First-principles data

According to MACE-MPA-0 (machine-learned potential), Ag3Ge (P-6m2) has a mean atomic volume of 18.2 Å3/atom.
According to GGA-PBE, LuTaO4 (Pc) has a mean atomic volume of 12.2 Å3/atom. As measured, LuTaO4 (P2/c) has a volume of 11.92 Å³/atom (diffraction).
At the PET-MAD-S 1.6+D3(BJ) (machine-learned potential) level, 3R-MoSe2 shows a mean atomic volume of 20.6 Å3/atom.
At the MACE-MPA-0 (machine-learned potential) level, B6P4SbAs (C222) shows a mean atomic volume of 13.1 Å3/atom.
According to LDA, In2Ga2As3Sb (Pmm2) has a mean atomic volume of 26.1 Å3/atom.
At the SevenNet-l3i5+D3(BJ) (machine-learned potential) level, MnBi2Te4 (R-3m) shows a mean atomic volume of 29.8 Å3/atom. Experiment gives it a volume of 31.69 Å³/atom (diffraction).
At the MACE-MPA-0 (machine-learned potential) level, ScGaO3 (R-3) shows a mean atomic volume of 11.0 Å3/atom.
At the r²SCAN level, CdSnAs2 (R-3m) shows a mean atomic volume of 22.8 Å3/atom.